{"formula": "Cs2SnHg2Te4", "sg": "P-1", "xc": "PBEsol", "calculated largest spacing between adjacent energy levels near the Fermi level [eV]": 0.217, "calculated E_gap (HOMO-LUMO) [eV]": 0.217}
{"formula": "MgZn3O4", "sg": "Cmcm", "case": "point defect Li_{Mg}, 1/4 substitution", "xc": "PBEsol", "calculated largest spacing between adjacent energy levels near the Fermi level [eV]": 1.481, "calculated E_gap (HOMO-LUMO) [eV]": 0.000, "measured": "MgZn3O4 (alloy, P63mc): band gap = 3.83 eV (film, optical absorption)"}
{"formula": "MgSiO3", "sg": "Imm2", "xc": "HSE06", "calculated largest spacing between adjacent energy levels near the Fermi level [eV]": 6.631, "calculated E_gap (HOMO-LUMO) [eV]": 6.631, "measured": "MgSiO3 (enstatite, Pbca): band gap = 8.8 eV (300 K, normal-incidence specular reflectance)"}
{"formula": "Hf2SnGeO8", "sg": "Cmm2", "case": "neutral Sn-on-Ge antisite, 48-atom cell", "xc": "HSE06", "calculated largest spacing between adjacent energy levels near the Fermi level [eV]": 4.518, "calculated E_gap (HOMO-LUMO) [eV]": 4.518}
{"formula": "Lu2MnSe4 spinel", "case": "point defect S_{Se}, doped with 12.5% sulfur", "xc": "HSE06", "calculated largest spacing between adjacent energy levels near the Fermi level [eV]": 1.777, "calculated E_gap (HOMO-LUMO) [eV]": 1.777, "net μ_spin per cell [μB]": 10, "maximum spin magnetic moment on a single atom [μB]": 4.566}
{"formula": "ScIn2CrO6", "sg": "R3", "case": "point defect Mn_{Cr}, 1/4 substitution", "xc": "r2SCAN", "calculated largest spacing between adjacent energy levels near the Fermi level [eV]": 0.755, "calculated E_gap (HOMO-LUMO) [eV]": 0.755}
{"formula": "Ni2InTaO6", "sg": "R3", "xc": "DD-r2SCANH", "calculated largest spacing between adjacent energy levels near the Fermi level [eV]": 4.372, "calculated E_gap (HOMO-LUMO) [eV]": 4.372, "maximum spin magnetic moment on a single atom [μB]": 1.724}
{"formula": "MgHgS2", "sg": "I-42d", "case": "point defect As_{S}, 1/16 substitution", "xc": "r2SCAN", "remark": "doubtful", "calculated largest spacing between adjacent energy levels near the Fermi level [eV]": 1.189}
{"formula": "GaN", "xc": "HSE06", "calculated largest spacing between adjacent energy levels near the Fermi level [eV]": 3.207, "calculated E_gap (HOMO-LUMO) [eV]": 3.207, "measured": "band gap = 3.4 eV (hexagonal)"}
{"formula": "GeS2", "sg": "I-42d", "xc": "AK13", "calculated largest spacing between adjacent energy levels near the Fermi level [eV]": 3.457, "calculated E_gap (HOMO-LUMO) [eV]": 3.457, "measured": "GeS2 (phase not stated): band gap = 3.4 eV"}
{"formula": "Sb2Se2Te", "sg": "R-3m", "case": "S substituting for Te, 1 in 7", "xc": "HSE06+D3(BJ)", "calculated largest spacing between adjacent energy levels near the Fermi level [eV]": 0.692, "calculated E_gap (HOMO-LUMO) [eV]": 0.692}
{"formula": "CsBiO2", "sg": "C2/c", "case": "point defect Vac_{Bi}^{0}, 32 atoms per supercell", "xc": "SOGGA11", "remark": "doubtful", "calculated largest spacing between adjacent energy levels near the Fermi level [eV]": 1.258}